{"formula": "SnY2Se5", "sg": "#15", "xc": "r2SCAN+rVV10", "average volume per atom [Å^3/atom]": 24.8}
{"formula": "AgSbS2", "sg": "#15", "xc": "r2SCAN+rVV10", "average volume per atom [Å^3/atom]": 22.8, "measured": "AgSbS2 (Cc): volume = 23.17 Å³/atom (diffraction)"}